Task: estimate the r2SCAN+SOC result for tetragonal Ir2ZnGa [#123].
Answer: volume 13.6 A^3/atom

Q: What does EAM (force field) give for gamma TiAl?
A: The volume is 17.4 A^3/atom.

Q: What does WC give for hexagonal HfPdGe [#187]?
A: The volume is 16.6 A^3/atom.

Q: What does DFT-r2SCAN give for monoclinic CaNbVO6 [#8]?
A: The volume is 13.0 A^3/atom.

In experiments on unstrained Ba2BiSbO6 (C2/m), the volume is 15.54 Å³/atom (diffraction).
Task: estimate the BLYP+D3 result for monoclinic Ba2BiSbO6 (+3% uniaxial strain along [100]).
Answer: volume 17.2 A^3/atom

In experiments on TiCu2Al (Fm-3m), the volume is 13.66 Å³/atom (diffraction).
Q: What does DFT (LDA) give for TiCu2Al [P4/mmm]?
A: The volume is 13.1 A^3/atom.

Q: What does DFT-PBEsol give for tetragonal HfAg2 [#129] (at 5 GPa)?
A: The volume is 17.7 A^3/atom.

Task: estimate the r2SCAN+SOC result for trigonal HfTiVN3 [#156] (+0.8% biaxial strain in the (0001) plane).
Answer: volume 10.0 A^3/atom

Task: estimate the PET-OMat-S (machine-learned potential) result for Nb2RuCo [P4/mmm].
Answer: volume 15.3 A^3/atom

Q: What does DFT-HSE06 give for trigonal LiBiH6 [#149]?
A: The volume is 10.8 A^3/atom.

Q: What does DFT-PBEsol give for Cd4SSe2Te [C2/m]?
A: The volume is 22.8 A^3/atom.

In the lab, unstrained V3Au (Pm-3m) shows a volume of 15.57 Å³/atom (diffraction).
Q: What does r2SCAN+SOC give for A15 V3Au (-2.4% biaxial strain in the (001) plane)?
A: The volume is 13.7 A^3/atom.

Q: What does PET-OMAD-S (machine-learned potential) give for monoclinic Hf2TaN3 [#12]?
A: The volume is 11.0 A^3/atom.

Q: What does vdW-DF-cx give for monoclinic Tl2Pb2S3 [#12] (+2% biaxial strain in the (001) plane)?
A: The volume is 28.7 A^3/atom.

Q: What does HSEsol give for hexagonal TaAs [#189]?
A: The volume is 19.3 A^3/atom.

Task: estimate the DFT-PBEsol result for orthorhombic Cs2AgTaSe4 [#70] (+2% uniaxial strain along [010]).
Answer: volume 34.5 A^3/atom